formula & symmetry & system & method & remark & highest Γ-point phonon frequency [1/cm] & observed \\
\hline
antimony telluride & Fdd2 & - & SevenNet-0 (machine-learned potential) & without LO-TO splitting & 145 & Sb2Te3 (rhombohedral layered tetradymite type, R-3m): highest zone-centre phonon = 165.3 cm⁻¹ (single crystal, 300 K, Raman spectroscopy) \\
Sc3As2 & R-3m & - & r²SCAN & without LO-TO splitting & 342 & - \\
LiMg2AlO4 & I-42m & - & PBEsol & without LO-TO splitting & 689 & - \\
lead diselenide & I4/mcm & - & SevenNet-l3i5 (machine-learned potential) & without LO-TO splitting & 228 & - \\
BaLa2Pt & R3m & keeping the BaLa2Co lattice & HSE06 & without LO-TO splitting & 125 & - \\
CsLuSe2 & P63/mmc & keeping the CsLuS2 lattice & PBEsol & without LO-TO splitting & 216 & - \\
BeZn4S5 & I-4m2 & - & PBEsol & without LO-TO splitting & 560 & - \\
In4AlGaP4Sb2 & P1 & - & PET-OMAD-S (machine-learned potential) & without LO-TO splitting & 406 & - \\
AlB4N5 & I-4 & - & r²SCAN & without LO-TO splitting & 1050 & - \\
Al2Ga2SbAs3 & Pmm2 & - & PBEsol & without LO-TO splitting & 368 & - \\
InGa2Al2P5 & I-4m2 & - & GFN1-xTB (tight binding) & without LO-TO splitting & 397 & - \\
SnGe2Si5 & Pmm2 & (100) plane strained biaxially by -3.6% & r²SCAN & without LO-TO splitting & 504 & - \\
NbSnS2Se2 & P-3m1 & - & vdW-DF2 & without LO-TO splitting & 314 & - \\
sulfur & Cmme & - & HSE06+D3 & without LO-TO splitting & 773 & S (orthorhombic (rhombic), Fddd): highest zone-centre phonon = 477 cm⁻¹ (100 K, Raman-active Ag internal mode, Raman scattering) \\
YPtNi & Imma & - & MACE-MPA-0 (machine-learned potential) & without LO-TO splitting & 232 & - \\
Zr2PdCu & P4/mmm & - & r²SCAN & without LO-TO splitting & 215 & - \\
Rh2PtNiAl4 & R-3m & sheared by +1.5% between the [1-100] and [0001] axes & r²SCAN & without LO-TO splitting & 339 & - \\
NaRhS2 & P-3m1 & -1% uniaxial strain along [11-20] & r²SCAN & without LO-TO splitting & 328 & - \\
magnesium sesquicarbide & C2/m & biaxially strained by +3% in the (100) plane, cell otherwise fixed & r²SCAN & without LO-TO splitting & 1687 & - \\
Ba4PBiO & I4mm & sheared by +0.75% between the [100] and [001] axes & HSEsol & without LO-TO splitting & 292 & - \\
LaPd2Al3 & P6/mmm & - & PET-OMAD-S (machine-learned potential) & without LO-TO splitting & 388 & - \\
AgCu5 & P4/mmm & - & HISS & without LO-TO splitting & 226 & - \\
CaLa2Te3 & P-3m1 & - & SevenNet-l3i5 (machine-learned potential) & without LO-TO splitting & 132 & - \\
Pd3Cu5 & Cmmm & +1.6% uniaxial strain along [001] & PBEsol & without LO-TO splitting & 250 & - \\
TlAgSe & P4/nmm & - & LDA & without LO-TO splitting & 151 & - \\
BaRhO6I & P312 & sheared by +2.25% between the [11-20] and [0001] axes & r²SCAN & without LO-TO splitting & 668 & - \\
hexagonal Ni3Sn & - & biaxially strained by +1.6% in the (0001) plane, cell otherwise fixed & PBEsol & without LO-TO splitting & 263 & - \\
GaBrI2 & P-1 & pressure: 2 GPa & HSE06+D3 & without LO-TO splitting & 302 & - \\
TaW2B6 & R-3m & uniaxial strain ∥ [11-20]: -0.5% & PET-OMAD-S (machine-learned potential) & without LO-TO splitting & 890 & - \\
Sr6S5Se & C2/m & (001) plane strained biaxially by +1.5% & HSE06 & without LO-TO splitting & 233 & - \\
Sc2SnN3 & Immm & - & PET-OMAD-S (machine-learned potential) & without LO-TO splitting & 504 & - \\
D019 Ti3In & P63/mmc & - & PET-OMAD-S (machine-learned potential) & without LO-TO splitting & 252 & - \\